First-principles data

wurtzite-stannite Cu₂CdSiSe₄, (120) facet
functional: r2SCAN
surface energy: 0.2 J/m²

Nb₄O₅ [P4₂/nmc], (201) facet
functional: the study of adsorption in HSE06 (starting from r2SCAN's structures)
adsorption energy of H by HSE06: -0.945 eV

K₂Te₂O₅ [P2₁/c]
functional: HSE06
computed band gap: 4.6 eV

ordered In₀.₈₇₅Al₀.₁₂₅Sb [F4̄3m], Fe-on-Al substitution (FeAl)
functional: r2SCAN+rVV10, against HSE06's band edges
defect's acceptor level, above the valence-band top: 0.32 eV
defect's deepest level, from the nearer band edge: 0.27 eV

SrCu₂O₂ [I4₁/amd]
functional: an optimally tuned hybrid with spin-orbit coupling
computed band gap: 3.7 eV
expt.: band gap 3.3 eV

HfCl [R-3m]
functional: r2SCAN+rVV10
energy of formation: -1.5 eV per atom

Mn₅FeCo₆ [Cmmm], (100) facet
functional: r2SCAN
surface energy: 2.4 J/m²

chalcopyrite-ordered GaSb₀.₅As₀.₅
functional: RPBE
remark: relaxed again to a volume 9% larger than its try's
adsorption energy of C by RPBE: 4.07 eV